{"compound": "potassium hafnium titanium nitride KHf₃TiN₅", "space_group": "R3m, #160", "method": "r2SCAN meta-GGA", "incompressibility [GPa]": 179}
{"compound": "Sn₃SiO₅", "space_group": "Cc, #9", "method": "r2SCAN meta-GGA", "theoretical density [g/cm^3]": 5.06, "energy above the lowest-energy combination of other phases [meV atom⁻¹]": 108, "cohesive energy per atom [eV atom⁻¹]": 5.02}
{"compound": "intermetallic TaMnGa₄Al₂", "space_group": "P4̄m2, #115", "method": "r2SCAN meta-GGA", "volume [Å^3/atom]": 15.3}
{"compound": "nickel platinum boride Ni₃Pt₇B", "space_group": "P3m1, #156", "method": "r2SCAN meta-GGA", "remark": "the magnetic order is undecided", "largest local moment [μB]": 1.15, "saturation magnetization [T]": 0.09, "absolute spin polarisation at the Fermi level [%]": 4, "energy change from FM to the most stable non-FM ordering [meV per magnetic atom]": -18}
{"compound": "NiRh", "space_group": "I41/amd", "method": "r2SCAN meta-GGA", "shear modulus [GPa]": 103, "Young's modulus E [GPa]": 266}
{"compound": "RhTe₂ (rhodium ditelluride)", "space_group": "Pnma, #62", "method": "r2SCAN+rVV10", "calculated band gap [eV]": 0.00, "lab value": "RhTe2 (pyrite type, Pa-3): band gap 0 eV (a metal, no gap)"}
{"compound": "sodium manganese oxide Na₃MnO₄", "space_group": "Pmn2₁, #31", "system": "(010)-oriented surface", "method": "r2SCAN meta-GGA", "surface energy γ [J m-2]": 0.43}
{"compound": "LiFeB4", "space_group": "Pbam", "system": "no spin", "method": "r2SCAN meta-GGA", "theoretical density [g/cm^3]": 3.61, "cohesive energy per atom [eV atom⁻¹]": 5.26, "density of states at the Fermi level [per eV per atom]": 0.284}
{"compound": "CrAs (chromium arsenide)", "space_group": "P6₃/mmc, #194", "system": "(101̄1)-oriented surface", "method": "r2SCAN meta-GGA", "surface energy γ [J m-2]": 1.40}
{"compound": "zirconium titanium silicide Zr₂Ti₃Si₄", "space_group": "Pnma, #62", "method": "r2SCAN meta-GGA", "mean E_vac for a set of vacancies [eV]": 2.72}
{"compound": "francium ruthenium phosphide FrRu₂P₂", "space_group": "P4/nmm, #129", "method": "r2SCAN meta-GGA", "shear modulus [GPa]": 23, "Young's modulus E [GPa]": 60}
{"compound": "ordered Ge₀.₇₅Si₀.₂₅O₂", "space_group": "P3₁21, #152", "method": "r2SCAN meta-GGA", "incompressibility [GPa]": 43}
{"compound": "iron cobalt antimonide FeCoSb", "space_group": "F4̄3m, #216", "system": "elements: metals", "method": "r2SCAN meta-GGA", "lowest energy change on exchanging the positions of two dissimilar atoms [eV]": 1.01}
{"compound": "beta-indium monoselenide", "method": "the study of doping limits (r2SCAN+rVV10, against HSE06's band edges)", "EF − EV at the p-type doping limit [eV]": -0.22, "EC − EF at the n-type doping limit [eV]": -0.84}
{"compound": "cobalt nickel silicide Co₂NiSi", "space_group": "Cmcm, #63", "method": "r2SCAN meta-GGA", "net magnetization [μB/atom]": 0.00}
{"compound": "SbSe₂", "space_group": "C2/m, #12", "method": "r2SCAN+rVV10", "volume [Å^3/atom]": 26.7}
{"compound": "Ca2TiSnO6", "space_group": "P21/c", "system": "Sb on Ti's site", "method": "r2SCAN, against HSE06's band edges", "donor transition level below the conduction band minimum [eV]": 0.30, "acceptor transition level relative to the valence band maximum [eV]": 4.54, "min(ET − EV, EC − ET) for the deepest defect level [eV]": 0.30}
{"compound": "LaZr3N5", "space_group": "P2/m", "system": "(001) surface", "method": "r2SCAN meta-GGA", "surface energy γ [J m-2]": 0.80}
{"compound": "intermetallic HfMn₂", "space_group": "P6₃/mmc, #194", "method": "r2SCAN meta-GGA", "theoretical density [g/cm^3]": 10.08, "energy above the lowest-energy combination of other phases [meV atom⁻¹]": -76, "cohesive energy per atom [eV atom⁻¹]": 4.46, "density of states at the Fermi level [per eV per atom]": 0.49}
{"compound": "Sc₄SiN₃", "space_group": "P6₃/mmc, #194", "method": "r2SCAN+rVV10", "theoretical density [g/cm^3]": 3.96, "energy above the lowest-energy combination of other phases [meV atom⁻¹]": 70, "cohesive energy per atom [eV atom⁻¹]": 6.35, "density of states at the Fermi level [per eV per atom]": 0.14}
{"compound": "(010) Sc₇ZrV₇O₃₂C surface", "space_group": "Fmm2, #42", "method": "r2SCAN meta-GGA", "surface energy γ [J m-2]": 0.64}
{"compound": "Sn2GeS3", "space_group": "Pnma", "method": "HSE06 hybrid DFT", "calculated lowest direct bandgap [eV]": 1.48, "calculated band gap including spin-orbit coupling [eV]": 1.24}
{"compound": "(001) Ge₂Si surface", "space_group": "Pmma, #51", "method": "the study of adsorption in HSE06+D4 (starting from r2SCAN's structures)", "energy change on sulfur adsorption using the HSE06 hybrid functional with Grimme's D4 dispersion [eV]": -0.63, "oxygen adsorption energy minus sulfur adsorption energy using HSE06 with the D4 dispersion correction [eV]": 0.96}
{"compound": "sodium calcium aluminum telluride NaCa₃Al₉Te₁₆", "space_group": "P1, #1", "method": "r2SCAN meta-GGA", "net magnetization [μB/atom]": 0.00}
{"compound": "diamond-cubic germanium", "space_group": "Fd3̄m, #227", "method": "r2SCAN meta-GGA", "volume [Å^3/atom]": 22.8, "lab value": "volume 22.64 Å³/atom (298 K, diffraction)"}
{"compound": "Li14MnN5", "space_group": "Cmcm", "method": "r2SCAN meta-GGA", "theoretical density [g/cm^3]": 1.67, "energy above the lowest-energy combination of other phases [meV atom⁻¹]": 47, "cohesive energy per atom [eV atom⁻¹]": 2.91}
{"compound": "NiCuSb2", "space_group": "P-3m1", "system": "(10-12) surface, no spin", "method": "r2SCAN meta-GGA", "vacuum work function [eV]": 4.64}
{"compound": "zircon-type lutetium orthovanadate", "space_group": "I4₁/amd, #141", "method": "r2SCAN meta-GGA", "Wulff shape elongation": 1.63, "degree of flatness of the equilibrium particle shape": 1, "percentage area of the main crystallographic form in the equilibrium habit [%]": 62, "mean surface energy of the equilibrium morphology [J m-2]": 0.82, "nanoparticle formation energy (size 5 nm) [eV atom⁻¹]": -3.158, "sphericity (Wulff construction)": 0.85}
{"compound": "HgCu₂TeI₂", "space_group": "P3₁, #144", "method": "r2SCAN+rVV10", "theoretical density [g/cm^3]": 6.63, "energy above the lowest-energy combination of other phases [meV atom⁻¹]": 48, "cohesive energy per atom [eV atom⁻¹]": 2.56}
{"compound": "Y2O2(CN2)", "space_group": "P-3m1", "method": "G₀W₀@r2SCAN", "smallest direct quasiparticle gap from G0W0 on top of r2SCAN [eV]": 5.95, "r2SCAN-based G0W0 direct–fundamental gap difference [eV]": 0.03}
{"compound": "LaBe3H9", "space_group": "P1", "method": "r2SCAN meta-GGA", "incompressibility [GPa]": 34}
{"compound": "Sr2IrSi", "space_group": "R3m", "method": "r2SCAN+rVV10", "volume [Å^3/atom]": 31.0}